hybrid DFT (HSE06) run on monoclinic CaSi₂O₅ finished: atomic volume = 10.1 Å^3/atom [measured: volume = 10.00 Å³/atom (diffraction)]